DFT results

r2SCAN predicts that U2Mo3Ge4 [P21/c] has a net moment of 0.49 μB per atom. r2SCAN gives ZrNi2Sb [P63/mmc] a net moment of 0.00 μB per atom. r2SCAN predicts that SrY2Zn2Bi4 [P63/mmc] has a net moment of 0.00 μB per atom. r2SCAN predicts that CuFe3TiS4 [P-43m] has a net moment of 1.00 μB per atom. r2SCAN+U predicts that Pt2FeNaO6 [P21/m] has a net moment of 0.00 μB per atom. r2SCAN gives MgI2O8 [P2] a net moment of 0.00 μB per atom. r2SCAN predicts that V3Ta2B4 [P-6m2] has a net moment of 0.00 μB per atom. PBE gives TlGaF4 [I4/mcm] a net moment of 0.00 μB per atom. r2SCAN gives RbNaPtAs2 [Cmme] a net moment of 0.00 μB per atom. r2SCAN gives PtNiSr2O6 [C2/m] a net moment of 0.40 μB per atom. PBE predicts that Pt2La5Te [I4/mcm] has a net moment of 0.00 μB per atom. r2SCAN+U predicts that Ca2Fe2O5 [Pmc21] has a net moment of 0.00 μB per atom. r2SCAN+U gives VRb2O3 [P21/m] (remark: the magnetic order is undecided) a net moment of 0.17 μB per atom. PBE predicts that Ru4MnSi3 [P4/mmm] has a net moment of 0.00 μB per atom. r2SCAN predicts that ZnLi2GeS4 [I-4] has a net moment of 0.00 μB per atom. r2SCAN+D4 gives Ag2PSe3 [R-3] a net moment of 0.00 μB per atom. r2SCAN+rVV10 predicts that Tl2Rb2Se5 [C2/c] has a net moment of 0.00 μB per atom. PBE gives Cs2Au4Si [F-43m] a net moment of 0.00 μB per atom. r2SCAN+rVV10 predicts that BaSiP2 [I-42d] has a net moment of 0.00 μB per atom. r2SCAN gives SnPbRbCs [C2/c] a net moment of 0.00 μB per atom. PBE gives Ce3BeSi5 [P-62m] a net moment of 0.00 μB per atom. r2SCAN+rVV10 gives Sn3CaSe4 [Pm-3m] a net moment of 0.00 μB per atom. r2SCAN predicts that TaKS3 [Pnma] has a net moment of 0.00 μB per atom. r2SCAN+rVV10 gives VCdO3 [Pnma] (remark: the magnetic order is undecided) a net moment of 0.20 μB per atom. Measurements on VCdO3 (Pnma) find a net moment of 0.2 μB/atom (roughly, at 2 K, by SQUID magnetometry, on a polycrystal).